DFT results

According to PET-MAD-S 1.6+D3(BJ) (machine-learned potential), 1T-SnSe2 ([1-100] axis strained uniaxially by +2.25%) has a V/N of 26.3 Å3/atom. In the lab, unstrained SnSe2 (P-3m1) shows a volume of 25.64 Å³/atom (diffraction).
According to DFT (PBEsol), InCo2Mn (Fm-3m, no. 225) has a V/N of 12.7 Å3/atom.
At the HSEsol level, Zn3AuIr2 (P4/mmm, no. 123) shows a V/N of 13.9 Å3/atom.
According to r2SCAN meta-GGA, GaPt2Zr2As (I-42d, no. 122) has a V/N of 19.7 Å3/atom.
According to DFT (PBEsol), Na2CdSnSe3S (P1) has a V/N of 29.0 Å3/atom.
At the HSE06 hybrid DFT level, InAuPdHf (Imm2, no. 44) shows a V/N of 18.3 Å3/atom.
According to r2SCAN meta-GGA, Ni3S (Cmcm, no. 63) (biaxially strained by +4.5% in the (001) plane) has a V/N of 11.6 Å3/atom.
According to r2SCAN meta-GGA, Sr2GeO4 (Ama2, no. 40) has a V/N of 15.5 Å3/atom.
According to r²SCAN+rVV10, SnO (Pmn21, no. 31) (biaxially strained by -1% in the (001) plane) has a V/N of 19.0 Å3/atom. Measurements on unstrained SnO (P4/nmm) find a volume of 17.48 Å³/atom (diffraction).
At the SCAN+rVV10 level, Ba2AlNbO6 (P4/mmm) shows a V/N of 12.7 Å3/atom.
According to r2SCAN meta-GGA, ordered In0.8Al0.2As0.6Sb0.4 (R3m, no. 160) (biaxially strained by -1.5% in the (0001) plane) has a V/N of 29.3 Å3/atom.
At the HSEsol+SOC level, Zn4WTi (P4/mmm, no. 123) shows a V/N of 14.4 Å3/atom.
At the r²SCAN+rVV10+SOC level, CdZn4S3Te2 (R3m) (at 1 GPa) shows a V/N of 23.5 Å3/atom.
At the HSE06 hybrid DFT level, GaIr2Zn (Fm-3m, no. 225) shows a V/N of 13.6 Å3/atom.
At the rVV10 level, downeyite (SeO2) shows a V/N of 15.2 Å3/atom. Measurements on it find a volume of 14.58 Å³/atom (139 K, diffraction).
According to r2SCAN meta-GGA, Ba2ZrSnO6 (Fm-3m) (at 6 GPa) has a V/N of 14.0 Å3/atom.